crystal	symmetry	theory	result	expt.
dolomite-type BaSn(BO3)2	-	HSE06	calculated minimum direct band gap 6.00 eV	-
BaSbO3	P-1	HSE06	calculated minimum direct band gap 3.05 eV; calculated energy gap including spin-orbit interaction 2.18 eV	BaSbO3 (breathing-distorted cubic perovskite, Fm-3m): smallest direct gap 2.54 eV (powder, 300 K, diffuse reflectance spectroscopy)
PbSn5N8	F-43m	HSE06	calculated minimum direct band gap 1.05 eV; ρ 8.12 g/cm³; formation energy with respect to competing phases 365 meV atom⁻¹	-
BiMgO3F	Amm2	HSE06	calculated minimum direct band gap 1.43 eV	-
Hf3TiO8	I-42m	r2SCAN	calculated minimum direct band gap 4.03 eV	-
Cs2NaTlF6	Fm-3m	HSE06	calculated minimum direct band gap 5.66 eV	-
PbTa2V2O11	R-3m	HSE06	calculated minimum direct band gap 4.14 eV	PbTa2V2O11 (Cm): band gap 2.24 eV (powder, UV-vis diffuse reflectance)
Mg3ZnO4	I4/mmm	HSE06	calculated minimum direct band gap 5.47 eV; ρ 4.46 g/cm³; formation energy with respect to competing phases 29 meV atom⁻¹	-
Al2BP3O12	C2	r2SCAN	calculated minimum direct band gap 6.64 eV	-
LiSrGaH6	P-31c	HSE06	calculated minimum direct band gap 2.57 eV	-
Hg3Nb2O2F8	P1	HSE06	calculated minimum direct band gap 2.50 eV	-
thallium perrhenate	Pnma	HSE06	calculated minimum direct band gap 4.69 eV	-
Na7(HPO4)2(PO4)	Pc	HSE06	calculated minimum direct band gap 5.70 eV	-
rhombohedral cesium lead fluoride	-	HSE06	calculated minimum direct band gap 4.83 eV	-
magnesium hafnate	R3c	LDA	calculated minimum direct band gap 5.26 eV	-
antimony(III) oxyfluoride	P21/m	HSE06	calculated minimum direct band gap 4.41 eV	-
CsMoO2F3	Imma	HSE06	calculated minimum direct band gap 5.31 eV; ρ 3.93 g/cm³; formation energy with respect to competing phases -51 meV atom⁻¹	CsMoO2F3 (phase not stated): density 4.21 g/cm³ (X-ray density, powder X-ray diffraction)
CsBi2F7	Cmm2	HSE06	calculated minimum direct band gap 5.52 eV	-
half-Heusler TaIrGe	-	r2SCAN	calculated minimum direct band gap 1.99 eV	-
Ag3CuS2	Pmmn	HSE06	calculated minimum direct band gap 1.11 eV	Ag3CuS2 (tetragonal, I41/amd): band gap 1.05 eV (298 K, direct, approximate value)
RbSr(CO3)F	P-6m2	HSE06	calculated minimum direct band gap 5.96 eV	-
Sr2AgBiSe4	Cmmm	HSE06	calculated minimum direct band gap 2.10 eV	-
KLaCdAs2	Cmc21	HSE06	calculated minimum direct band gap 1.35 eV	-
RhTeCl	C2/m	HSE06	calculated minimum direct band gap 1.72 eV	band gap 0.7 eV (295 K, transmission EELS excitation onset)